DFT results

| compound | space group | system | method | remark | result | measured |
|---|---|---|---|---|---|---|
| monoclinic ordered NiGe0.5Si0.5 | P21/m | (010) face, d_slab = 6.7 Å | PBEsol | - | surface energy 1.89 J/m2 | - |
| B20 RhGe | P213 | (001) face, d_slab = 9.7 Å | PBEsol | - | surface energy 1.35 J/m2 | - |
| rutile HfO2 | P42/mnm | (100) face, d_slab = 12.0 Å | TPSS | doubtful: it includes the strain energy of another functional's geometry | surface energy 1.31 J/m2 | - |
| SnPtS2Se2 | Pm | sheet, 2 layers | PBE+D3(BJ) | doubtful | ionization energy 5.95 eV | - |
| hexagonal NbC | P63/mmc | - | AM05 | - | volume 11.1 Å³/atom | NbC (Fm-3m): volume = 11.16 Å³/atom (diffraction) |
| HfTiN | Cmmm | (010) surface, 3.7 Å film | PBEsol | - | surface energy 2.72 J/m2 | - |
| ordered W0.5Mo0.5Si2 | - | slab cut parallel to the (100) plane, t_film ≈ 8 Å, surface ∥ parent {001}_tet | PBEsol | - | calculated band gap 0.00 eV | - |
| monoclinic As2Se3 | P21/c | two-dimensional structure, 2-layer slab | PBE+D3(BJ) | - | electron affinity 3.98 eV | - |
| L10 FePt | P4/mmm | (101) surface, 8.7 Å film | PBE | - | density of states within about 0.2 eV of the Fermi level 0.876 states/eV per atom; spin polarisation near the Fermi level -55.66 %; largest spin moment on one atom 3.066 μB | - |
| hexagonal WSiC2 | P63mc | neutral Va_{Si} center, 32 atoms per supercell | RPBE | - | density of states within about 0.4 eV of the Fermi level 0.364 states/eV per atom | - |
| hexagonal ordered Mo0.5W0.5Se2 | P-6m2 | Bi_{Se} center (next to 3 Mo), sublattice concentration 1/16 | r²SCAN+rVV10 | doubtful: it includes the strain energy of another functional's geometry | substitution energy 2.32 eV | - |
| L11 NiCu | R-3m | - | RPBE | doubtful: it includes the strain energy of another functional's geometry | energy of formation 0.06 eV/atom | - |
| TiMoGe2Si2 | C2 | (100) surface, 8.4 Å film | PBEsol | - | density of states within about 0.2 eV of the Fermi level 0.560 states/eV per atom | - |
| EuGe2-type CaSi2 | - | (11-20) face, d_slab = 7.8 Å | LDA | - | density of states within about 0.2 eV of the Fermi level 0.344 states/eV per atom | - |
| trigonal SrZn2N2 | P-3m1 | - | r2SCAN | - | lattice constant a 3.534 Å; lattice constant c 6.235 Å; density 6.066 g/cm³; mean distance to the nearest neighbour 2.234 Å; shortest distance between two atoms 2.124 Å | - |
| Mg2Zn3O5 | R3m | - | MACE-MPA-0 (machine-learned potential) | - | elastic constant C44 38.01 GPa | - |
| trigonal GaAlNAs | P3m1 | neutral Va_{Al} center, 36 atoms per supercell | PBEsol | - | mean outward shift of the defect site's first shell of neighbours 0.507 Å; largest shift of a host atom 0.510 Å | - |
| HInO2 | Pmn21 | (100) surface, 6.5 Å film | revPBE+D3(BJ) | - | calculated smallest direct gap 2.077 eV | HInO2 (Pmn21): optical gap = 3.7 eV (at an unstated temperature, by diffuse reflectance, on a powder) |
| rhombohedral CuZn | R-3m | (10-10) face, d_slab = 3.8 Å | PBEsol | doubtful | density of states within about 0.2 eV of the Fermi level 0.413 states/eV per atom | - |
| rutile-type WO2 | - | (100) face, d_slab = 5.0 Å | revPBE | - | work function 5.89 eV | WO2 (P21/c): work function = 4.95 eV |
| orthorhombic CoPdGe2 | Pmn21 | (100) face, d_slab = 10.2 Å | PBEsol | - | density of states within about 0.2 eV of the Fermi level 0.494 states/eV per atom | - |
| hexagonal WVS4 | P-6m2 | neutral interstitial vanadium, 24 atoms per supercell | LDA | doubtful: the cells may differ in a second way, such as a distortion that only some of them made, so their differences needn't come from the stated change | density of states within about 0.4 eV of the Fermi level 0.368 states/eV per atom | - |
| cubic MnCoFe4O8 | F-43m | - | r2SCAN | - | net moment 1.42 μB/atom | Co0.5Mn0.5Fe2O4 (Fd-3m): saturation moment per atom = 0.53 μB (nanostructure, 4.2 K, VSM to 12 T) |
| monoclinic Zr2SSe2Te | Pm | - | LDA | doubtful: it includes the strain energy of another functional's geometry | energy of formation -1.30 eV/atom | - |
| rhombohedral GeTiO3 | R-3 | two-dimensional structure, 1 ML | rev-vdW-DF2 | - | cleavage energy 0.18 J/m2 | - |
| MgAl5 | C2/m | - | PBEsol | - | lattice constant a 14.94 Å; lattice constant b 2.919 Å; lattice constant c 4.983 Å; density 2.581 g/cm³; mean distance to the nearest neighbour 2.843 Å; β of the conventional cell 109.5 ° | - |
| thenardite (Na2SO4) | Fddd | - | WC | - | mean electron mass 0.53 m_e | - |
| ordered AlTe0.5Se0.5 | - | neutral Va_{Te} center in a sheet, 36-atom supercell, elemental reference states | r2SCAN | - | defect formation energy 2.41 eV | - |
| rhombohedral Ga5PAs2Sb2 | R3m | (11-20) face, d_slab = 8.2 Å | PW91 | - | electron affinity 4.04 eV | - |
| L12 Fe3Pt | Pm-3m | (111) face, d_slab = 6.4 Å | PBEsol | - | surface energy 2.25 J/m2 | - |
| 3R-MoS2 | - | two-dimensional structure, 2-layer slab | LDA | - | hole mass (harmonic mean over directions) 1.029 m_e | - |
| Ga2AlP2As | Cm | - | PET-MAD-S 1.6 (machine-learned potential) | without LO-TO splitting | top optical phonon 424 cm-1 | - |